Calculated properties

## C20H14S2 (P21/c), under 4 GPa
r2SCAN+D3(BJ) results
volume: 8.2 Å³ per atom
experiment: C20H14S2 (P21/c) at ambient pressure: volume 10.11 Å³/atom (93 K, diffraction)

## La2NSF (C2/m)
r2SCAN meta-GGA results
volume: 21.4 Å³ per atom

## CoNi4Si10 (C2/m)
GGA-PBEsol results
volume: 12.8 Å³ per atom

## Ti3Ni2Ga3 (P-62m)
GGA-PBEsol results
volume: 14.2 Å³ per atom

## Y3ScGeBiTe2 (Pm)
GGA-PBEsol results
volume: 27.0 Å³ per atom

## Na2Zn2AsP (P-4m2)
GGA-PBEsol results
volume: 19.3 Å³ per atom

## Al2S3 (Imm2)
r2SCAN meta-GGA results
volume: 21.8 Å³ per atom

## C14H12O8S4 (P-1), under uniaxial strain of +2.4% in the [100] direction
rVV10 results
volume: 11.1 Å³ per atom
experiment: unstrained C14H12O8S4 (P-1): volume 11.43 Å³/atom (100 K, diffraction)

## cubic pyrochlore Ca2Ta2O7, under uniaxial strain of +0.5% in the [110] direction
r2SCAN meta-GGA results
volume: 13.0 Å³ per atom
experiment: unstrained Ca2Ta2O7 (Fd-3m): volume 12.67 Å³/atom (diffraction)

## Sn2S3 (C2/m)
r2SCAN meta-GGA results
volume: 24.6 Å³ per atom
experiment: Sn2S3 (Pnma): volume 23.28 Å³/atom (diffraction)

## Ga2SeS (P-3m1)
DFT-LDA results
volume: 22.2 Å³ per atom

## Ga2AlAs2P (Imm2)
PET-MAD-S 1.6 (machine-learned potential) results
volume: 22.0 Å³ per atom

## NaLiHgTe2 (I-4m2)
PET-MAD-S 1.6 (machine-learned potential) results
volume: 29.1 Å³ per atom

## PtNi2Ga (I-4m2), under 5 GPa
GGA-PBEsol results
volume: 12.1 Å³ per atom

## C6Cl4O2 (P21/c)
r2SCAN+D3(BJ) results
volume: 16.6 Å³ per atom
experiment: volume 16.71 Å³/atom (123 K, diffraction)

## Ti5VSn2O2 (Amm2), under 3 GPa
r2SCAN meta-GGA results
volume: 14.4 Å³ per atom

## Zn4SbP3I4 (Cm)
r2SCAN+D3(BJ) results
volume: 28.4 Å³ per atom

## Ni2BiSbO8 (Imm2)
SevenNet-0 (machine-learned potential) results
volume: 11.8 Å³ per atom

## BeSe (P-3m1)
rev-vdW-DF2 results
volume: 18.4 Å³ per atom

## BaTi2AlO6 (Cm), under uniaxial strain of -1% in the [001] direction
MACE-MPA-0 (machine-learned potential) results
volume: 11.4 Å³ per atom

## HfAlS2 (R-3m)
GGA-PBEsol results
volume: 19.8 Å³ per atom

## Ir2Co2NiAl5 (C2/m)
GGA-PBEsol results
volume: 12.4 Å³ per atom

## Mg4SSe2Te (I-42m)
r2SCAN meta-GGA results
volume: 26.9 Å³ per atom

## BaCaSnBiO6 (F-43m), under 12 GPa
DFT-LDA results
volume: 13.4 Å³ per atom